First-principles data

crystal  space group  system  theory  result  measured
Cu  Fm-3m  -  AM05  volume 11.3 Å³/atom  volume = 11.49 Å³/atom (180 K, diffraction)
C4HfNbSi2  P3m1  +1.5% strain applied along the [0001] axis  PBEsol  volume 12.7 Å³/atom  -
ZrTe2  P-3m1  -  PBE+D3(BJ)  resistivity times mean free path, ρλ (in the basal plane) 22.32 10⁻¹⁶ Ω m²; resistivity times mean free path, ρλ (along c) 65.88 10⁻¹⁶ Ω m²  -
cubic CaZrO3  Pm-3m  at 4.5 GPa  PBEsol  electron effective mass 0.49 m_e  -
Hf3Mo2N5  Immm  -  MS2  density of states within about 0.2 eV of the Fermi level 0.429 states/eV per atom  -
HfNRu  Pm  -  r²SCAN  density 12.24 g/cm³; mean distance to the nearest neighbour 2.091 Å; lattice constant a 5.323 Å; lattice constant b 3.195 Å; lattice constant c 9.368 Å; β of the conventional cell 91.22 °  -
ordered CdS0.2Se0.4Te0.4  R3m  biaxial ε_∥ = -1.5%, (0001) plane  PBE  energy relative to the unstrained cell 3.739 meV/atom; mean in-plane stress, positive in tension -1.129 GPa  -
ordered Cd0.5Zn0.5O  Cm  biaxial ε_∥ = -1%, (001) plane  PBEsol  lattice constant a 17.38 Å; lattice constant b 3.327 Å; lattice constant c 6.027 Å; density 6.308 g/cm³; mean distance to the nearest neighbour 2.022 Å; shortest distance from Zn to its first shell of neighbours 1.953 Å  -
Ba2SnZrO6  P4/mmm  -  r²SCAN  formation energy -3.04 eV/atom  -
Cd3PbSe2Te2  Cm  -  MACE-MPA-0 (machine-learned potential)  lowest optical phonon at the zone centre (negative if imaginary) 16.80 cm⁻¹  -
TiRuIrAl  P4mm  +1.5% uniaxial strain along [001]  PBEsol  lattice constant a 3.030 Å; lattice constant c 6.068 Å; density 10.97 g/cm³; mean distance to the nearest neighbour 2.607 Å; shortest distance from Ir to its first shell of neighbours 2.637 Å; longest distance from Ir to its first shell of neighbours 3.039 Å  -
cubic SrZrO3  Pm-3m  at 3 GPa  PET-MAD-S 1.6 (machine-learned potential)  lowest optical phonon at the zone centre (negative if imaginary) -66.21 cm⁻¹  -
Ag2NiPd  Pmmm  -  SevenNet-l3i5 (machine-learned potential)  volume 15.8 Å³/atom  -
O5RuW  Amm2  biaxial ε_∥ = +1.5%, (100) plane  LDA  density of states at the Fermi level 0.232 states/eV per atom  -
CSi2  Imma  -  PET-OMAD-S (machine-learned potential)  volume 12.2 Å³/atom  -
2H-CuAlO2  P63/mmc  -  rigid-ion Morse (force field)  volume 9.8 Å³/atom  volume = 9.99 Å³/atom (diffraction)